HSE12 run on Ba3Ga2Pd2 (space group Immm, orthorhombic) finished: density of states within about 0.2 eV of the Fermi level = 0.412 states/eV per atom
EV93 run on Cu8Fe (space group I4/mmm, tetragonal), (100)-oriented surface, 7.6 Å thick layer (remark: not the ground state; doubtful) finished: spin polarisation near the Fermi level = -40.38 %
PBEsol+D3(BJ) run on barium metasilicate (space group P2_12_12_1, orthorhombic), Lu on the Ba site, 25% Lu-doped finished: computed widest gap near the Fermi level = 3.382 eV, computed gap between filled and empty levels = 0.000 eV
r²SCAN run on AgAuMn (space group I4mm, tetragonal), (110)-oriented surface, 4.7 Å thick layer finished: net magnetic moment = 1.5 μB/atom
GGA-PBEsol run on Al3Cu2Rh (space group P-3m1, trigonal), (11-20)-oriented surface, 4.2 Å thick layer finished: computed band gap = 0.0 eV
PET-MAD-S 1.6 (machine-learned potential) run on thallous chloride (space group Fm-3m, cubic) finished: volume = 33 Å³/atom; vs measured: TlCl (Pm-3m): volume = 29.68 Å³/atom (diffraction)
HSE06 run on CoGeNiZn (space group F-43m, cubic), (110)-oriented surface, 4.0 Å thick layer (remark: doubtful: it includes the strain energy of another functional's geometry) finished: surface energy = 1.1 J/m2
vdW-DF3-opt1 run on AuPd6Zn2 (space group Fmmm, orthorhombic) (remark: doubtful: it includes the strain energy of another functional's geometry) finished: formation energy = -0.3 eV/atom
PET-OMat-S (machine-learned potential) run on Mg5Rh6Te (space group Cmmm, orthorhombic) (remark: without LO-TO splitting) finished: highest zone-center phonon frequency = 325 cm-1
LDA run on Cd2Zn3O5 (space group Imm2), Ga substituting for Cd, 1 in 6 (remark: doubtful: it includes the strain energy of another functional's geometry) finished: substitution energy = -1.9 eV
PET-OMat-S (machine-learned potential) run on SiTi2 (space group P31m, trigonal), neutral Si monovacancy (site 2 of 2), Si-rich limit, 27-atom supercell finished: formation energy = 3.2 eV
PET-OMat-S (machine-learned potential) run on InLaRu (space group P31m, trigonal), neutral Ru monovacancy (next to 3 In and 6 La), 27-atom supercell, elemental reference states finished: formation energy = -0.2 eV
LDA run on As4Ca5P4 (space group C2/m, monoclinic) finished: transverse speed of sound in a polycrystal = 3.338 km/s, elastic Debye temperature = 388.7 K
vdW-DF-C09 run on Ag2Al8Cu3 (space group Cmmm, orthorhombic) finished: density of states within about 0.4 eV of the Fermi level = 0.266 states/eV per atom
LDA run on AlIn2PSb2 (space group P3m1, trigonal), neutral antisite Al on the In sublattice (site 4 of 4), 48-atom supercell, elemental reference states (remark: doubtful: it includes the strain energy of another functional's geometry) finished: formation energy = -0.3 eV
GGA-PBEsol run on Ir9Nb2Ru (space group P4/mmm, tetragonal) finished: density of states within about 0.4 eV of the Fermi level = 0.727 states/eV per atom
PET-OMat-S (machine-learned potential) run on AlNiTi2 (space group I4/mmm, tetragonal), neutral Ni monovacancy, 32-atom supercell, elemental reference states finished: formation energy = 1.3 eV
GGA-PBEsol run on Al4CuNiRh6 (space group I4/mmm, tetragonal) finished: formation energy = -0.7 eV/atom
GAM run on Ga3NPSb (space group Cm, monoclinic), (010)-oriented surface, 7.5 Å thick layer finished: electron affinity = 3.7 eV
GGA-PBEsol run on Li2NiCuO4 (space group P2/m), Ag substituting for Ni, 1 in 4 finished: substitution energy = 3.2 eV
r²SCAN+rVV10 run on VCu2 (space group P6/mmm), (10-10) surface, 17.9 Å film (remark: doubtful: it includes the strain energy of another functional's geometry) finished: surface energy = 2.9 J/m2
r²SCAN+rVV10 run on cobalt phosphoselenide (space group P2_13, cubic), neutral antisite Co on the Se sublattice, 48-atom supercell, elemental reference states finished: formation energy = 3.6 eV
HSE06 run on Al6Co3NiRh2 (space group Immm, orthorhombic) finished: computed band gap = 0.0 eV
GGA-PBEsol run on ordered In0.5Al0.5P (space group Aem2, orthorhombic), neutral interstitial Al, 32-atom simulation cell finished: computed widest gap near the Fermi level = 0.591 eV, computed gap between filled and empty levels = 0.000 eV; vs measured: In0.5Al0.5P (zincblende random alloy, F-43m): smallest direct gap = 2.6 eV (film, low-temperature optical absorption)